Simulation summary

HSE06@PBE run on Al8S3SeTe4, neutral selenium on the tellurium site (site 1 of 2) in a sheet, 32-atom simulation cell finished: calculated widest gap in the density of states around EF = 2.080 eV, calculated occupied-unoccupied gap = 2.080 eV
PBEsol run on beta-Nb2N in P-31m finished: lattice parameter along the a axis = 5.263 Å, unit-cell parameter c = 4.951 Å, density = 8.383 g/cm3, mean nearest-neighbor separation = 2.146 Å, minimum interatomic distance = 2.145 Å [expt.: a = 5.267, c = 4.987 Å; Nb2N (hexagonal, P63/mmc): density = 8.31 g/cm³ (theoretical (X-ray) density)]
PBE+D3(BJ) run on Al6SSe5 in No. 8, neutral vacancy on the selenium sublattice (site 1 of 5), 36-atom simulation cell finished: average displacement of first-nearest-neighbor atoms away from the defect site = -0.303 Å, maximum host-atom displacement = 0.358 Å
PBE run on MoO6W in No. 99, neutral vacancy on the molybdenum sublattice, 32-atom simulation cell (remark: doubtful: the moment doesn't fit the electron count, so bands are partly filled on this k-mesh) finished: net spin magnetic moment per cell = 0.939 μ_B, maximum local spin moment = 0.144 μ_B
PBE+D3(BJ) run on In8S2Se3Te3 in No. 156, indium-site silicon (site 4 of 8), 12.5% Si doping (remark: doubtful) finished: net spin magnetic moment per cell = 0.184 μ_B, maximum local spin moment = 0.045 μ_B
PBEsol run on GeMo in No. 198 finished: lattice parameter along the a axis = 4.943 Å, density = 9.274 g/cm3, mean nearest-neighbor separation = 2.484 Å, minimum interatomic distance = 2.484 Å
LDA run on BiS3Sb in No. 160, isolated sheet, 3L finished: calculated Eg = 0.3 eV
PBE0@PBE run on AsGaP2 in No. 8, isolated sheet, 1 ML finished: calculated Eg = 1.8 eV